Computed values

BaCO<sub>3</sub> [P-6c2, hexagonal] | DFT (r2SCAN) | volume 18.4 Å³ per atom; vs lab value: BaCO3 (Pnma): volume 15.23 Å³/atom (diffraction)
SrRu<sub>2</sub>O<sub>4</sub> [I4<sub>1</sub>, tetragonal] | DFT (r2SCAN) | volume 13.4 Å³ per atom
SrMoAs<sub>2</sub> [I-42d, tetragonal], no spin | r2SCAN+rVV10 | volume 25.4 Å³ per atom
NiFeInO<sub>4</sub> [R3m, rhombohedral] | r2SCAN+U | volume 11.2 Å³ per atom
Sb<sub>2</sub>F<sub>5</sub> [Pnnm, orthorhombic] | r2SCAN+rVV10 | volume 15.8 Å³ per atom
Sc3O4 [Fd-3m] | DFT (r2SCAN) | volume 12.4 Å³ per atom
K2NaScO3 [Cmme] | DFT (r2SCAN) | volume 17.8 Å³ per atom
Ca<sub>3</sub>TiO<sub>5</sub> [C2/m, monoclinic] | DFT (r2SCAN) | volume 13.7 Å³ per atom
TeO2 [I-42d] | optB86b-vdW | volume 14.5 Å³ per atom; vs lab value: TeO2 (P41212): volume 14.66 Å³/atom (diffraction)
AlF<sub>3</sub> [P6<sub>3</sub>22, hexagonal] | DFT (r2SCAN) | volume 9.7 Å³ per atom; vs lab value: AlF3 (R-3c): volume 10.90 Å³/atom (diffraction)
Mn<sub>2</sub>GeTaSe<sub>6</sub> [R-3, rhombohedral] | r2SCAN+rVV10 | volume 22.8 Å³ per atom
Sc3B [P-6m2] | DFT (r2SCAN) | volume 19.1 Å³ per atom
NiGaF<sub>5</sub> [P2<sub>1</sub>/c, monoclinic] | r2SCAN+U | volume 11.1 Å³ per atom
LaCo<sub>4</sub>Ru [P-6m2, hexagonal] | DFT (r2SCAN) | volume 15.5 Å³ per atom
CoCr<sub>4</sub>Te<sub>8</sub> [P-3m1, trigonal] | r2SCANh | volume 25.3 Å³ per atom
As<sub>2</sub>Te<sub>3</sub> [R3c, rhombohedral] | r2SCAN+D4 | volume 34.5 Å³ per atom; vs lab value: As2Te3 (C2/m): volume 28.35 Å³/atom (300 K, diffraction)